silver tetraiodomercurate(II) (Ag2HgI4) (No. 82) / HSE06+D3 / calculated Eg^dir: 2.24 eV / mass density: 6.27 g/cm³ / energy above the convex hull of competing phases: 1 meV atom⁻¹; vs lab value: density = 6.1 g/cm³ (tetragonal); Ag2HgI4 (I-4): band gap = 2.45 eV (nanostructure, diffuse reflectance)
ThPtGe (P63mc) / DFT-PBEsol / mass density: 13.07 g/cm³ / total DOS at the Fermi energy: 0.24 per eV per atom
EuTaWB6 (Imm2) / DFT-r2SCAN / shear elastic modulus: 160 GPa / E-modulus: 388 GPa
FeBaO3 (No. 160) / DFT-r2SCAN / mass density: 6.19 g/cm³ / energy above the convex hull of competing phases: 15 meV atom⁻¹ / cohesive energy of the solid: 5.29 eV/atom; vs lab value: FeBaO3 (perovskite type): density = 6.303 g/cm³ (X-ray cell volume)
As2TeSe2 (No. 12) / rev-vdW-DF2 / atomic volume: 25.7 Å^3/atom
Ge2As2Te (No. 36) / r²SCAN+rVV10 / atomic volume: 26.0 Å^3/atom
MnAgCs2Te4 (No. 119) / DFT-PBE / net magnetisation μ0M calculated with the PBE functional: 0.00 T
NbTiSrKO6 (No. 31) / DFT-r2SCAN / magnetic moment: 0.00 μB/atom
Be5B7 (No. 215) / DFT-PBE / bulk elastic modulus: 200 GPa
Zr2Te3Cl4 (No. 8) / r²SCAN+D4 / energy cost of exfoliation per unit area (ΔE_exf): 12.8 meV/Å^2
hexagonal nickel(II) selenide (No. 194) / r²SCAN+rVV10 / magnetic moment: 0.00 μB/atom
RaMnO4B (No. 174) / r²SCAN+U+rVV10 / largest atomic magnetic moment: 3.27 μB / saturation magnetization: 0.00 T / lowest energy among non-FM spin configurations, referenced to FM: -76 meV per magnetic atom
BaPbO2 (Cc) / rev-vdW-DF2 / magnetic moment: 0.00 μB/atom
TlCs2SbCl6 (No. 225) / DFT-r2SCAN / r2SCAN high-frequency relative permittivity: 4.10
SrNi12B6 (R-3m) / DFT-r2SCAN / atomic volume: 10.1 Å^3/atom; vs lab value: volume = 10.42 Å³/atom (diffraction)
VP2O7 (P-1) / DFT-PBE / largest atomic magnetic moment: 0.75 μB / saturation magnetization: 0.09 T / lowest energy among non-FM spin configurations, referenced to FM: 0.0 meV per magnetic atom
ThAsO4Cl (No. 129) / DFT-r2SCAN / formation energy per atom: -2.46 eV/atom
thallium tetrathiophosphate (Tl3PS4) (No. 2), NSP calculation / r²SCAN+rVV10 / calculated band-gap energy: 2.08 eV; vs lab value: Tl3PS4 (Pnma): band gap = 2.2 eV (from P K emission and absorption edges, error 0.3 eV, X-ray emission and absorption)
thallium cadmium trichloride (TlCdCl3) (No. 62) / r²SCAN+rVV10 / atomic volume: 25.7 Å^3/atom; vs lab value: volume = 26.44 Å³/atom (diffraction)
Be2MnI6 (Ibam) / r²SCAN+U+rVV10 / calculated Eg^dir: 3.58 eV
Fe8Si3O16 (No. 8) / r²SCAN+U / magnetic moment: 0.30 μB/atom
Cr3VS6 (Imm2) / DFT-r2SCAN / atomic volume: 18.8 Å^3/atom
WOI3 (No. 136) / r²SCAN+rVV10 / calculated band-gap energy: 0.54 eV
Pd6TbLi (No. 225) / DFT-r2SCAN (remark: 4f moments left out) / magnetic moment: 0.00 μB/atom